DFT results

When ScAg$_2$ (I4/mmm) is calculated with optB86b-vdW, the ΔH$_f$ is -0.3 eV atom⁻¹.
When MAX-phase V$_2$GeC is calculated with BEEF-vdW, the incompressibility is 178 GPa. In the lab, it shows a bulk modulus of 165 GPa (MAX phase).
We ran BEEF-vdW on SrMn2As2 (P-3m1) (remark: in its own antiferromagnetic order) and found that its magnetic moment is 0.0 μB/atom.
When bixbyite yttrium oxide is calculated with PBE0, the polycrystalline shear modulus G is 68.1 GPa, the aggregate Young's modulus is 177 GPa, the isotropic Poisson ratio ν is 0.302, the C$_{11}$ is 226 GPa, the C$_{12}$ is 111 GPa and the C$_{13}$ is 111 GPa. Measurements on Y2O3 (Ia-3) find a shear modulus of 67 GPa, a Young's modulus of 175 GPa (298 K), a Poisson's ratio of 0.3 (polycrystal, 99.99% dense, ultrasonic pulse-echo), a C11 of 223.6 GPa (single crystal, 295 K, Brillouin spectroscopy) and a C12 of 101 GPa (cubic, single crystal, 298 K).
When LaCuOSe (P4/nmm) (on the r2SCAN structure) is calculated with r2SCAN0, the calculated E$_g$ is 3.7 eV. Experimentally, LaCuOSe (P4/nmm) has a band gap of 2.8 eV (direct).
When orthorhombic perovskite neodymium scandate is calculated with r2SCANh (remark: of the electrons alone, at long wavelengths), the refractive index n is 2.08 and the birefringence magnitude is 0.0518. In experiments on NdScO3 (Pnma), the refractive index is 2.15 (film, ellipsometry at 400 nm).
We ran SCAN on B20 MnSi (P213) and found that its Mn spin moment is 2.16 μB. Experimentally, it has an ordered moment of 0.4 μB (B20, for Mn, approximate, low-temperature helical phase).
When zinc-blende GaAs (F-43m) is calculated with vdW-DF3-opt2, the incompressibility is 64 GPa. In experiments on it, the bulk modulus is 75.5 GPa (300 K, adiabatic).
When LiI (Fm-3m) is calculated with HSE06+D3, the polycrystalline shear modulus G is 18.7 GPa, the aggregate Young's modulus is 45.0 GPa, the isotropic Poisson ratio ν is 0.206, the C$_{11}$ is 50.3 GPa, the C$_{12}$ is 13.2 GPa and the C$_{13}$ is 13.2 GPa. As measured, it has a shear modulus of 10.89 GPa (rock salt, single crystal, 295 K, Hill average of single-crystal constants, ultrasonic pulse), a Young's modulus of 27.45 GPa (NaCl structure, polycrystal, 298 K, Voigt-Reuss-Hill average of single-crystal constants, from single-crystal elastic constants), a Poisson's ratio of 0.262 (NaCl structure, polycrystal, 298 K, Voigt-Reuss-Hill average of single-crystal constants, from single-crystal elastic constants), a C11 of 28.5 GPa (300 K) and a C12 of 14 GPa (single crystal, 298 K).
When A15 niobium-tin (Pm$\bar{3}$n) is calculated with AM05, the incompressibility is 179 GPa. As measured, Nb3Sn (Pm-3n) has a bulk modulus of 165 GPa (A15, 35 K, adiabatic).
We ran r2SCANh on blue vitriol (CuSO$_4$·5H$_2$O) (structure from r2SCAN with the rVV10 vdW correction) and found that its calculated E$_g$ is 3.4 eV.
When inverse spinel nickel ferrite (Imma) is calculated with r2SCAN0, the incompressibility is 214 GPa. Measurements on NiFe2O4 (Fd-3m) find a bulk modulus of 187.7 GPa (polycrystal, 298 K, adiabatic).